When copper metavanadate (CuV2O6) (P-1) is calculated with r²SCAN+U, the mean atomic volume is 12 Å^3/atom.

When WTiSi (P-62m) is calculated with r2SCAN, the mean atomic volume is 15 Å^3/atom.

When FeHoC2 (Amm2) is calculated with r2SCAN, the mean atomic volume is 12 Å^3/atom.

We ran r²SCAN+rVV10 on CaRhIn (Pnma) and found that its mean atomic volume is 21 Å^3/atom.

We ran LDA on CuCoZr4 (P4/mcc) and found that its mean atomic volume is 17 Å^3/atom.

We ran r2SCAN on Al2Co3Fe (P4/mmm) and found that its mean atomic volume is 11 Å^3/atom.

We ran r²SCAN+rVV10 on HoTlTe2 (R-3m) and found that its mean atomic volume is 34 Å^3/atom.

When Al54AsN53 (R3) is calculated with r2SCAN, the mean atomic volume is 11 Å^3/atom.

When Th5PSe4 (I4/mmm) is calculated with r2SCAN, the mean atomic volume is 26 Å^3/atom.

When scheelite-type yttrium orthovanadate is calculated with r²SCAN+rVV10, the mean atomic volume is 12 Å^3/atom. When YVO4 (I41/amd) is measured, the volume is 13.28 Å³/atom (diffraction).

We ran r²SCAN+rVV10 on NbSn4Hg3Ag8Se16 (P1) and found that its mean atomic volume is 27 Å^3/atom.

When LiLaC2N4 (P2_1/m) is calculated with HSE06, the mean atomic volume is 13 Å^3/atom.

When TiSc7Au8S16 (R-3m) is calculated with r²SCANh, the mean atomic volume is 23 Å^3/atom.

When Zr2CdC (P63/mmc) is calculated with r2SCAN, the mean atomic volume is 18 Å^3/atom.

When calcium lanthanum sulfide (CaLa2S4) (I-42d) is calculated with r2SCAN, the mean atomic volume is 24 Å^3/atom.

When Al2OsCo (P4/mmm) is calculated with r2SCAN, the mean atomic volume is 13 Å^3/atom.

When monoclinic lanthanum dititanate is calculated with r²SCAN+rVV10, the mean atomic volume is 13 Å^3/atom. As measured, La2Ti2O7 (P21) has a volume of 12.65 Å³/atom (diffraction).

When AlPt2Ca3 (Fd-3m) is calculated with r2SCAN, the mean atomic volume is 22 Å^3/atom.

We ran r2SCAN on PdTh2 (I4/mcm) and found that its mean atomic volume is 27 Å^3/atom. Experimentally, it has a volume of 26.48 Å³/atom (diffraction).

We ran r2SCAN on rock-salt InP (Fm-3m) and found that its mean atomic volume is 21 Å^3/atom. In experiments on InP (F-43m), the volume is 25.41 Å³/atom (diffraction).

We ran r2SCAN on Ti2AsTe2 (R-3m) and found that its mean atomic volume is 24 Å^3/atom.

When VSi17N24 (Pm) is calculated with r2SCAN, the mean atomic volume is 11 Å^3/atom.

We ran r2SCAN on AuBe15Ge16P32 (P-4) and found that its mean atomic volume is 18 Å^3/atom.

When NiSc (Pm-3m) is calculated with r2SCAN, the mean atomic volume is 16 Å^3/atom. In experiments on NiSc (Pm-3m), the volume is 15.94 Å³/atom (diffraction).

When Ga3CuZr2 (Cm) is calculated with r2SCAN, the mean atomic volume is 17 Å^3/atom.

We ran r2SCAN on Ag26SrF27 (Fm-3m) and found that its mean atomic volume is 15 Å^3/atom.

When gamma-gallium selenide is calculated with r²SCAN+rVV10, the mean atomic volume is 25 Å^3/atom. Measurements on GaSe (P63/mmc) find a volume of 24.13 Å³/atom (diffraction).

When NdOSe (Cmce) is calculated with r²SCAN+D4, the mean atomic volume is 20 Å^3/atom.

We ran r2SCAN on ordered Sr0.5Ca0.5O (Pnma) and found that its mean atomic volume is 16 Å^3/atom.

We ran r2SCAN on HfMgSc2 (P-6m2) and found that its mean atomic volume is 24 Å^3/atom.

We ran r²SCAN+rVV10 on alpha-magnesium silver antimonide and found that its mean atomic volume is 22 Å^3/atom. Measurements on it find a volume of 22.27 Å³/atom (diffraction).

We ran r²SCAN+rVV10 on MoBa2O5 (Pnma) and found that its mean atomic volume is 15 Å^3/atom.